First-principles data

When Ge3As2Sb (C2/m) (+3% biaxial strain in the (001) plane) is calculated with r2SCAN+D3(BJ), the volume is 26.3 Å³/atom.
When Bi2Ge2O7 (#12) is calculated with MACE-MPA-0 (machine-learned potential), the volume is 15.5 Å³/atom.
When ordered PbHf0.5Ti0.5O3 (#225) is calculated with SevenNet-l3i5 (machine-learned potential), the volume is 13.4 Å³/atom.
When Ag2CdSSe3Zr (#38) is calculated with DFT-PBEsol, the volume is 26.2 Å³/atom.
When AgW (#221) is calculated with DFT-PBEsol, the volume is 16.0 Å³/atom.
When unstrained Mo3S4 (R-3) is measured, the volume is 18.99 Å³/atom (diffraction). We ran non-SCC DFTB+LJ (tight binding) on Mo3S4 (R-3) (-0.75% uniaxial strain along [1-100]) and found that its volume is 21.5 Å³/atom.
When Fe2Mn3Pt (#164) (-2.4% (0001) biaxial strain) is calculated with PET-OMat-S (machine-learned potential), the volume is 12.1 Å³/atom.
We ran DFT-PBEsol on Ba2CuLiSb2 (#187) and found that its volume is 29.3 Å³/atom.
We ran DFT-PBEsol on Ag2CoSc3 (#123) (+2.25% (001) biaxial strain) and found that its volume is 18.0 Å³/atom.
We ran PET-OMat-S (machine-learned potential) on Ag3CoNi12 (#123) and found that its volume is 12.0 Å³/atom.
In experiments on CW (P-6m2), the volume is 10.38 Å³/atom (diffraction). We ran BEEF-vdW on hexagonal CW and found that its volume is 10.6 Å³/atom.
We ran SG4 on F6NaTa (#132) and found that its volume is 14.5 Å³/atom.